{"formula": "Ru1 S1 Te1", "sg": "Cm, No. 8", "case": "+1% biaxial strain parallel to (001)", "xc": "SevenNet-l3i5 (machine-learned potential)", "average volume per atom [Å3/atom]": 20.8}
{"formula": "H1 S3 Ta1", "sg": "R3m, No. 160", "case": "external pressure of 2 GPa", "xc": "MS2", "average volume per atom [Å3/atom]": 21.8}
{"formula": "Ca6Bi3Br2Cl", "sg": "P31m", "xc": "r2SCAN", "average volume per atom [Å3/atom]": 36.7}
{"formula": "BN", "sg": "F-43m", "case": "+1.5% biaxial strain in the (111) plane", "xc": "PBE", "average volume per atom [Å3/atom]": 6.1, "experiment": "unstrained BN (F-43m): volume 5.91 Å³/atom (diffraction)"}